Computed values

We ran DFT-PBEsol on PtS in P4_2/mmc, no. 131 (under biaxial strain of +0.5% in the (100) plane) and found that its lattice parameter c is 6.100 Å, its ρ is 10.25 g/cc, its mean NN distance is 2.310 Å, its min. Pt–1NN distance is 2.309 Å, its maximum distance from Pt to its first-shell neighbors is 2.313 Å and its ε_⊥ (normal to the (100) plane) is -0.490 %. In the lab, unstrained PtS (P42/mmc) shows a density of 10.04 g/cm³ (298 K). In the lab, unstrained PtS (cooperite, P42/mmc) shows a = 3.47, c = 6.1 Å. We ran DFT-PBE on Mn3FeGe4 in R3 (at 6 GPa) and found that its net spin moment is 0.88 μ_B/atom. When CuS in P4_2/mmc, no. 131 (-1.5% uniaxial deformation along [110]) is calculated with r2SCAN+D4, the mean atomic volume is 17.6 A^3/atom. Experimentally, unstrained CuS (P63/mmc) has a volume of 17.01 Å³/atom (diffraction). When Be3CdSeTe3 in Pmm2, no. 25 is calculated with MACE-MPA-0 (machine-learned potential), the formation energy is -0.45 eV atom⁻¹. When NiCo2FeB2 in Cm, no. 8 (under biaxial strain of -1% in the (010) plane) is calculated with DFT-PBEsol, the a is 6.859 Å, the lattice parameter b is 4.219 Å, the lattice parameter c is 4.888 Å, the ρ is 8.364 g/cc, the mean NN distance is 2.092 Å and the min. B–1NN distance is 2.082 Å. When CsCl-type CsBr in Pm-3m (at 3 GPa) is calculated with PBE+D3(BJ), the directional harmonic mean hole mass ⟨1/m_h*⟩⁻¹ is 0.915 m_0. We ran PBE+SOC on CdAg3 in P6_3/mmc, no. 194 (remark: doubtful) and found that its density of electronic states g(E) within roughly 0.2 eV on either side of the Fermi level is 0.221 states/eV per atom. When WVN2 in Imm2, no. 44 (+2.4% [001] uniaxial strain, lateral dimensions fixed) is calculated with DFT-PBE, the density of electronic states g(E) within roughly 0.2 eV on either side of the Fermi level is 0.551 states/eV per atom, the mean Fermi velocity ⟨v_F⟩ is 3.636 10⁵ m/s, the E(ε) − E(0) is 10.43 meV atom⁻¹ and the uniaxial stress (+ tensile, − compressive) is 14.44 GPa. We ran SCAN on SnGe2Si3N8 in Pm, no. 6 (at a pressure of 15 GPa) (remark: doubtful) and found that its directional harmonic mean hole mass ⟨1/m_h*⟩⁻¹ is 1.705 m_0. We ran SevenNet-l3i5 (machine-learned potential) on Ti2ZrBa3O9 in P4mm, no. 99 (under biaxial strain of +2% in the (001) plane) and found that its mean atomic volume is 14.3 A^3/atom. We ran DFT-PBE on WZ AlAs (in the GaAs lattice) and found that its lowest zone-center optical phonon frequency (negative if imaginary) is 71.66 cm^-1. When beta-Si3N4 (under biaxial strain of +0.75% in the (0001) plane) is calculated with HSE06@PBE, the calculated minimum direct band gap is 6.005 eV. In experiments on unstrained Si3N4 (γ, spinel, Fd-3m), the band gap is 5.05 eV. We ran PET-OMat-S+D3(BJ) (machine-learned potential) on ZnHgCdTe3 in P3m1, no. 156 and found that its formation energy is -0.26 eV atom⁻¹. When BaTiV2O8 in I-4m2 is calculated with DFT (LDA), the mean atomic volume is 13.0 A^3/atom. We ran PET-OMat-S (machine-learned potential) on PbGe in F-43m, no. 216 and found that its incompressibility is 32 GPa. When NbBiZn2N4 in Pm, no. 6 (under biaxial strain of -1.5% in the (010) plane) is calculated with DFT-PBEsol, the maximum distance from N to its first-shell neighbors is 2.382 Å and the ε_⊥ (normal to the (010) plane) is 0.978 %. We ran DFT-r2SCAN on SnGe9 in Imm2, no. 44 (under biaxial strain of -2% in the (100) plane) and found that its a is 4.116 Å, its lattice parameter b is 19.98 Å, its lattice parameter c is 5.648 Å, its ρ is 5.521 g/cc, its mean NN distance is 2.439 Å and its min. Sn–1NN distance is 2.575 Å. When Si2C3 in I-4m2 (-2.4% uniaxial strain along [001]) is calculated with DFT-PBEsol, the mean atomic volume is 9.3 A^3/atom. We ran DFT-PBEsol on 3C-SiC and found that its calculated minimum direct band gap is 4.458 eV. As measured, it has a smallest direct gap of 6.0 eV (3C, 298 K). When In2GaAl3Sb6 in P3m1 is calculated with DFT (LDA) (remark: doubtful: it includes the strain energy of another functional's geometry), the formation energy is -0.07 eV atom⁻¹. We ran HSE06+D3(BJ) on In2ZnSe4 in I-4, no. 82 (under biaxial strain of +1% in the (001) plane) and found that its calculated E_g is 1.94 eV. Experimentally, unstrained In2ZnSe4 (defect chalcopyrite, I-4) has a band gap of 1.82 eV (photoelectric). When GaB3N2As2 in P3m1, no. 156 (in the GaB3N2P2 lattice) is calculated with rev-vdW-DF2, the mean NN distance is 1.823 Å and the mean As-site bond distance (CN = 3) is 1.865 Å. When ReTe2 in R3m is calculated with LAK (remark: doubtful: it includes the strain energy of another functional's geometry), the formation energy is 0.22 eV atom⁻¹. We ran DFT-PBE on MgO in Fm-3m (+1.5% uniaxial strain along [111]) and found that its directional harmonic mean hole mass ⟨1/m_h*⟩⁻¹ is 0.849 m_0, its E(ε) − E(0) is 2.065 meV atom⁻¹ and its uniaxial stress (+ tensile, − compressive) is 4.831 GPa.